1. Ru2Ti3O11 (space group C2/c, No. 15): HSE06 calculated band gap 1.55 eV
2. SiTe (space group P213): HSE06 calculated band gap 0.46 eV [experimental value: SiTe (amorphous): optical gap 1.24 eV (mobility edge to mobility edge transition, pump-probe reflectivity)]
3. GaLiGeSi4As2 (space group P3m1, No. 156): HSE06 calculated band gap 0.22 eV
4. Zn4MgS5 (space group I-4, No. 82): HSE06 calculated band gap 3.64 eV
5. Cd3HgSe8 (space group R-3, No. 148): HSE06 calculated band gap 1.13 eV
6. ZnAs2 (space group I4122, No. 98): HSE06 calculated band gap 1.01 eV [experimental value: ZnAs2 (P21/c): band gap 1.05 eV (a direct gap, at an unstated temperature, from exciton absorption spectra)]
7. Cd5MgBa3As6 (space group I-4m2, No. 119): HSE06+D3 calculated band gap 0.37 eV
8. Ga2ZnGeAs4 (space group I-4, No. 82): r2SCAN+rVV10 calculated band gap 0.54 eV
9. Mo2WScLiO8 (space group Cmc21, No. 36): HSE06 calculated band gap 2.44 eV
10. SiS2F12 (space group P-3, No. 147): HSE06 calculated band gap 7.27 eV
11. SF7B (space group P23, No. 195), NSP calculation: r2SCAN+rVV10 calculated band gap 6.14 eV
12. SnZnO2 (space group C2/m, No. 12): HSE06 calculated band gap 2.40 eV